Simulation summary

[DFT-PBEsol] K2O6WZr [P4/mmm], (100)-plane biaxial strain: -1.6%: lattice constant c = 8.021 Å, density = 5.815 g/cm³, mean distance to the nearest neighbour = 2.107 Å, shortest distance from O to its first shell of neighbours = 1.854 Å, longest distance from O to its first shell of neighbours = 2.022 Å, strain normal to the (100) plane = 0.558 %
[DFT (LDA)] Se2Ti [P63/mmc], under 2 GPa pressure: volume = 19.6 Å³/atom; vs experimental value: Se2Ti (P-3m1) at ambient pressure: volume = 21.80 Å³/atom (diffraction)
[DFT-PBEsol] CdS [P63mc]: hole mass (harmonic mean over directions) = 0.285 m_e; vs experimental value: CdS (wurtzite, zincblende): hole mass = 0.8 m_e (300 K)
[SevenNet-l3i5 (machine-learned potential)] AuInAl [F-43m]: lowest optical phonon at the zone centre (negative if imaginary) = 120.5 cm⁻¹
[DFT-r2SCAN] NaCl-type SZn: energy relative to the P63mc (form 1) structure = 312.9 meV/atom
[DFT-r2SCAN] Ag2Br3 [R-3c]: energy of formation = -0.48 eV/atom
[SevenNet-l3i5 (machine-learned potential)] HfNbCN [P4/mmm]: lowest optical phonon at the zone centre (negative if imaginary) = 136.9 cm⁻¹
[Tersoff (force field)] GeSi3 [P2/m]: lowest optical phonon at the zone centre (negative if imaginary) = 133.5 cm⁻¹
[PET-OMat-S+D3(BJ) (machine-learned potential)] O6TiWZn [Cm]: lowest optical phonon at the zone centre (negative if imaginary) = 26.10 cm⁻¹
[GLLB-SC] N4PbSi2 [Pm], under 10 GPa pressure: hole mass (harmonic mean over directions) = 1.055 m_e
[rSCAN] Mg3Zn2Cd3Se8 [Pm]: theoretical band gap = 1.75 eV
[MEAM (force field)] hcp Y [P63/mmc], -0.75% uniaxial strain along [11-20]: volume = 33.1 Å³/atom; vs experimental value: unstrained Y (P63/mmc): volume = 33.18 Å³/atom (diffraction)